crystal	symmetry	system	theory	result	lab value
Cs4LiInSn3	P-1	-	DFT-r2SCAN	enthalpy of formation -0.38 eV per atom	-
Cs2CuF6	I4/mmm	-	DFT-r2SCAN	enthalpy of formation -2.22 eV per atom	-
Pt2CrTiO6	P-1	-	r2SCAN+U	density 8.99 g/cm3; E_compound − E_competing phases 60 meV/atom; DOS at E_F 0.04 per eV per atom	-
Pt2TiGe	Cmcm	-	DFT-r2SCAN	enthalpy of formation -0.72 eV per atom	-
MnTiIrO6	P-31m	-	r2SCAN+U	density 7.26 g/cm3; E_compound − E_competing phases 95 meV/atom; DOS at E_F 0.31 per eV per atom	-
La2Rh3C2	P21/c	-	DFT-r2SCAN	density 8.13 g/cm3; E_compound − E_competing phases 65 meV/atom; cohesive energy 6.14 eV per atom; DOS at E_F 0.46 per eV per atom	-
silicon dioxide	I-42d	compare: structure	RPBE	V_0 (RPBE) 19.71 Å³ per atom; RPBE formation energy -2.369 eV per atom	SiO2 (P3221): volume 12.55 Å³/atom (diffraction); SiO2 (alpha quartz, P3121): formation enthalpy -910.94 kJ/mol
YPdRuO5	C2/c	-	DFT-r2SCAN	volume per atom 13.3 Å³ per atom	-